Calculated properties

With r2SCAN, we obtain for LaLuSe2Te (Cmcm, no. 63) a formation energy per atom of -2.01 eV/atom. With r2SCAN+rVV10, we obtain for FeIBrF (P42mc) a formation energy per atom of -1.17 eV/atom. Calculations on H3NiV (Cmcm, no. 63) (no spin) with r2SCAN yield a formation energy per atom of -0.09 eV/atom. Calculations on O5PbSb2Tl2 (Cm, no. 8) (no spin) with vdW-DF-cx yield a formation energy per atom of -1.05 eV/atom. Calculations on LiMgO8Os2 (Cmmm, no. 65) with r2SCAN yield a formation energy per atom of -1.53 eV/atom. Calculations on ordered Mg0.5Cd0.5S (I-42d, no. 122) with r2SCANh yield a formation energy per atom of -1.26 eV/atom. With r2SCAN+U, we obtain for perovskite MnO3Pr a formation energy per atom of -2.95 eV/atom. Calculations on F5LuSr (C2/c, no. 15) with PBE yield a formation energy per atom of -3.98 eV/atom. With PBEsol, we obtain for BiNaO6V2 (I4mm, no. 107) a formation energy per atom of -2.05 eV/atom. Calculations on α-quartz-type gallium orthoarsenate (P3_121, no. 152) with r2SCAN+rVV10 yield a formation energy per atom of -1.69 eV/atom. When it is measured, the formation enthalpy is -240.6 kcal/mol (298 K). With r2SCAN+U, we obtain for Al3VO6 (C2) a formation energy per atom of -3.16 eV/atom. With HSEsol, we obtain for K2NiF4-type caesium tetrachlorocadmate a formation energy per atom of -1.81 eV/atom. Experimentally, it has a formation enthalpy of -1326 kJ/mol (powder, 298.1 K, solution calorimetry). Calculations on C8CsP (Pnma, no. 62) with r2SCAN+rVV10 yield a formation energy per atom of -0.04 eV/atom. Calculations on ReCo (Pmma) with r2SCAN yield a formation energy per atom of 0.03 eV/atom. Calculations on nickel digermanide (Cmce, no. 64) with r2SCAN yield a formation energy per atom of -0.09 eV/atom. Calculations on HgPrTe3Tl (R3m, no. 160) with r2SCAN+rVV10 yield a formation energy per atom of -0.86 eV/atom.